With B3PW91, we obtain for beta-cristobalite-type GeO2 in I-42d a theoretical direct gap E_g,dir of 6.193 eV. In experiments on GeO2 (rutile, P42/mnm), the optical gap is 5.35 eV (direct-allowed transition).

Calculations on rhombohedral CIN in R3m with LDA yield a theoretical direct gap E_g,dir of 4.096 eV.

Calculations on rhombohedral MgSe5Te2Zn6 in R3m ((0001)-plane biaxial strain: +0.8%) with HSE06 yield a theoretical direct gap E_g,dir of 1.301 eV.

Calculations on tetragonal Na2NbO4Tl in I-42m with HSE06 yield a theoretical direct gap E_g,dir of 4.734 eV.

Calculations on beta-indium monoselenide (uniaxially strained by +2% along [0001], zero transverse strain) with HSE06+D3 yield a theoretical direct gap E_g,dir of 1.389 eV. Experimentally, InSe (P63/mmc) has a band gap of 1.34 eV (as the energy of the lowest free exciton, at 17 K, by optical absorption, on a single crystal).

With HSE06, we obtain for triclinic Cu4SSe4Sr4Te in P-1 a theoretical direct gap E_g,dir of 2.033 eV.

Calculations on chalcopyrite CuBSe2 in I-42d with r2SCANh yield a theoretical direct gap E_g,dir of 2.319 eV and a median optical excitation energy of 5.768 eV.

Calculations on CaIn2SiO6 in Cc with LDA yield a theoretical direct gap E_g,dir of 2.135 eV.